DFT results

Crystal & Symmetry & Case & Method & Remark & Result & experiment \\
\hline
rhombohedral InTi$_{2}$C & R3m & - & r2SCAN meta-GGA & - & average volume per atom 15.0 Å³ per atom & - \\
orthorhombic CoGe$_{2}$ & Cmce & applied [001]–[100] shear of +5.4% & r2SCAN meta-GGA & - & N(E) within ~0.4 eV of E$_{F}$ 0.404 states/eV per atom; elastic strain energy 9.252 meV atom⁻¹; shearing stress (τ) 3.875 GPa & - \\
powellite (MoCaO$_{4}$) & - & +2% strain along [001], no Poisson relaxation & r2SCAN meta-GGA & - & computed band-gap energy 3.82 eV & unstrained MoCaO4 (tetragonal scheelite, I41/a): band gap = 4.5 eV (single crystal, optical absorption) \\
orthorhombic CaSrCl$_{4}$ & Cmmm & - & r2SCAN meta-GGA & - & CBM effective mass 0.58 m_0 & - \\
CaZn2Al & R-3m & - & HSE06 hybrid DFT & - & computed band-gap energy 0.00 eV & - \\
trigonal Hg$_{2}$Mg$_{2}$SSe$_{3}$ & P3m1 & - & r2SCAN meta-GGA & - & CBM effective mass 0.09 m_0 & - \\
hexagonal SnMg & P$\bar{6}$m2 & - & MS2 & - & N(E) within ~0.2 eV of E$_{F}$ 0.448 states/eV per atom & - \\
trigonal Zn$_{2}$Pb$_{4}$Se$_{5}$Te & P$\bar{3}$m1 & lattice parameters set to Pb$_{4}$Cd$_{2}$Se$_{5}$Te values & HSE06 hybrid DFT & - & computed band-gap energy 0.33 eV & - \\
tetragonal Zn$_{2}$Ru$_{2}$YC & P4/mmm & - & r2SCAN meta-GGA & - & average volume per atom 15.0 Å³ per atom & - \\
rhombohedral Ga$_{2}$Zn$_{3}$Se$_{6}$ & R3 & [0001] axis strained uniaxially by -1% & PET-OMAD-S (machine-learned potential) & - & average volume per atom 23.2 Å³ per atom & - \\
tetragonal RhSrGe$_{3}$ & I4mm & at a pressure of 10 GPa & DFT (PBEsol) & - & N(E) within ~0.2 eV of E$_{F}$ 0.318 states/eV per atom & - \\
Si2CN4 & Aea2 & +1% biaxial strain in the (001) plane, other dimensions held & r2SCAN meta-GGA & - & mean nearest-neighbour distance 1.498 Å; distance from silicon to the closest atom in its first coordination shell 1.703 Å; distance from silicon to the furthest atom in its first coordination sphere 1.740 Å & - \\
Pb4ZnCuO6 & C2/m & - & SevenNet-l3i5 (machine-learned potential) & doubtful: it relaxed to a cell whose proportions differ from the given one's by over 8% & E$_{form}$ -0.90 eV/atom & - \\
cubic FeRuZrSc & F$\bar{4}$3m & - & r2SCAN meta-GGA & - & a 6.359 Å; crystal density 7.572 g/cm^3; mean nearest-neighbour distance 2.753 Å; distance from scandium to the closest atom in its first coordination shell 2.753 Å; distance from scandium to the furthest atom in its first coordination sphere 2.753 Å & - \\
orthorhombic TlCs$_{2}$Cl$_{3}$ & Immm & +1.5% (001) biaxial strain & PET-OMAD-S+D3(BJ) (machine-learned potential) & - & lowest optical phonon frequency at Γ (imaginary shown as negative) -52.43 cm-1 & - \\
monoclinic Sn$_{3}$Zn$_{2}$LiTi$_{6}$ & C2/m & - & DFT (PBEsol) & - & longitudinal wave velocity of the polycrystalline aggregate 5.414 km s⁻¹; v$_{t}$ (polycrystal) 3.040 km s⁻¹; θ$_{D}$^el 394.0 K & - \\